Compound & Space group & Case & measured & Theory & Remark & Result \\
\hline
dititanium carbide & Fd-3m & - & - & PBE & doubtful: it includes the strain energy of another functional's geometry & formation enthalpy -0.7 eV atom⁻¹ \\
Hg2BaAs2 & I4/mmm & -2.4% [110] uniaxial strain & - & PET-OMAD-S (machine-learned potential) & - & volume per atom 25 Å^3/atom \\
ordered TiGa0.5Al0.5 & Pmmm & biaxially strained by +2% in the (001) plane & - & LAK & - & electronic DOS in a window of about ±0.2 eV centered on the Fermi energy 0.707 states/eV per atom \\
Mg3Zn4O7 & Cm & Cm order with 48% unlike pairs & - & LAK & - & calculated E_gap 2.3 eV \\
titania & P3_221 & lattice fixed to that of GeO2 & unstrained TiO2 (anatase, I41/amd): band gap 3.2 eV & r2SCAN & - & calculated E_gap 4.0 eV \\
ordered CoSi0.5Ge0.5 & P4/mmm & -1% [110] uniaxial strain & - & PBEsol & - & magnetic moment per atom 0.3 μB per atom \\
InGa3Se3S & P3m1 & +1% biaxial strain in the (0001) plane & - & HSE06@PBE & - & calculated E_gap 1.2 eV \\
B2 NbRu & Pm-3m & - & volume 16.14 Å³/atom (diffraction) & PBEsol & - & volume per atom 16 Å^3/atom \\